DFT results

r²SCAN gives Co₂In₃Nb₃ in #189 a net magnetization of 0.3 μ_B/atom.
HSE06 gives Cl₆In₂LaNa in #146 a lowest optical phonon frequency at Γ (imaginary shown as negative) of 32.85 cm⁻¹.
PET-OMat-S+D3(BJ) (machine-learned potential) gives ISbZn in #63 an incompressibility of 22 GPa.
LDA predicts that MgNiRuZr in #216 (at the lattice parameters of ZrRuNiIn) has a D(E) averaged from about 0.2 eV below to about 0.2 eV above EF of 0.374 states/eV per atom and an average band velocity magnitude at EF of 3.381 10⁵ m/s.
PBEsol gives Ga₄InIrY in #123 (remark: without LO-TO splitting) a highest Γ-point phonon frequency of 228 cm⁻¹.
PBEsol gives Fr₂H₃Rb in #139 (under biaxial strain of -1% in the (100) plane) a lowest optical phonon frequency at Γ (imaginary shown as negative) of 23.91 cm⁻¹, an average high-frequency dielectric constant of 3.601 and a polarization-averaged long-wavelength refractive index of 1.898.
PBEsol gives LaSi₂Sr in #26 a θD from the mean sound velocity of 323.8 K.
HSE06 predicts that InCdBiCl6 in P312 has a unit-cell edge length a of 6.995 angstrom, a cell length c of 7.026 angstrom, a ρ_calc of 3.619 g/cc, an average distance from each atom to its closest neighbor of 2.729 angstrom and an average distance between Cl and its 2 nearest neighbours of 2.689 angstrom.
r²SCAN predicts that BaIn₂O₄ in #11 has an E_form of -2.2 eV per atom.
r2SCAN+SOC gives BCu₂GaS₄ in #82 a hole eff. mass (directional harmonic avg.) of 0.902 m_e.
r²SCAN gives Bi₂CdO₆Pb in #146 a lowest optical phonon frequency at Γ (imaginary shown as negative) of 77.85 cm⁻¹.
r²SCAN predicts that BrCl₄IRb₂Se in #107 (+2.25% shear, axes [100] and [001]) has an average high-frequency dielectric constant of 3.833 and a polarization-averaged long-wavelength refractive index of 1.958.
PET-OMAD-S (machine-learned potential) gives KIBr in C2/m a G_Hill of 2.41 GPa, a Hill-averaged Young's modulus of 6.72 GPa, a highest Γ-point phonon frequency of the simulation cell of 183.7 cm⁻¹, an E_mix (ref. KBr₂ and KI₂, both C2/m) of -37.40 meV atom⁻¹, a VRH Poisson's ratio of 0.396 and a longitudinal wave speed cL in a polycrystal of 2.124 km s⁻¹.
HSE12 predicts that Ir₅Sr in #191 (remark: without LO-TO splitting) has a highest Γ-point phonon frequency of 175 cm⁻¹.
SevenNet-l3i5 (machine-learned potential) predicts that lonsdaleite germanium has an atomic volume of 24 Å³/atom. When Ge (Fd-3m) is measured, the volume is 22.64 Å³/atom (298 K, diffraction).
r²SCAN predicts that S₆SrTa₂ in #162 has an average high-frequency dielectric constant of 7.905 and a polarization-averaged long-wavelength refractive index of 2.812.
r²SCAN gives CsORb₅Te₂ in #8 an atomic volume of 38 Å³/atom.
r²SCAN gives AsSb₃Se₂Y₆ in #5 a D(E) averaged from about 0.4 eV below to about 0.4 eV above EF of 0.305 states/eV per atom, a highest Γ-point phonon frequency of the simulation cell of 205.0 cm⁻¹ and an E_mix (ref. Y₃Sb₂Se and Y₃As₂Se, both Immm) of 10.37 meV atom⁻¹.
r²SCAN predicts that BaO₃Sc in #221 has a unit-cell edge length a of 4.176 angstrom, a ρ_calc of 5.251 g/cc and an average distance from each atom to its closest neighbor of 2.261 angstrom.
LDA (VWN) predicts that Ni₃V₂ in #139 (at the lattice parameters of V₂Pd₃) has a D(E) averaged from about 0.2 eV below to about 0.2 eV above EF of 1.316 states/eV per atom.
r²SCAN gives AlC₄Hf₂Zr in #47 (remark: without LO-TO splitting) a highest Γ-point phonon frequency of 700 cm⁻¹.
N12-SX predicts that Zr2SSeTe2 in P3m1 (on the lattice of Mo2SSeTe2) has a computed band-gap energy of 0.0 eV.
PET-OMAD-S (machine-learned potential) gives D022 Ni₃V in #139 (under biaxial strain of -0.75% in the (001) plane) a lowest optical phonon frequency at Γ (imaginary shown as negative) of 210.9 cm⁻¹.
MACE-MPA-0 (machine-learned potential) gives FeV₂ in #164 an incompressibility of 217 GPa.